First-principles data

HSEsol gives rock-salt sodium fluoride (#225) a cell volume per atom of 12 A^3/atom. In experiments on it, the volume is 12.49 Å³/atom (341 K, diffraction).
rVV10 gives Tl3AsSe3 (R3m) a cell volume per atom of 30 A^3/atom. Experiment gives Tl3AsSe3 (R3m) a volume of 28.50 Å³/atom (diffraction).
r2SCAN+D3 gives LiCu3TiS4 (P-43m) a cell volume per atom of 18 A^3/atom.
r2SCAN+D4 predicts that CsCl-type caesium auride has a cell volume per atom of 38 A^3/atom. Experimentally, it has a volume of 38.60 Å³/atom (293 K, diffraction).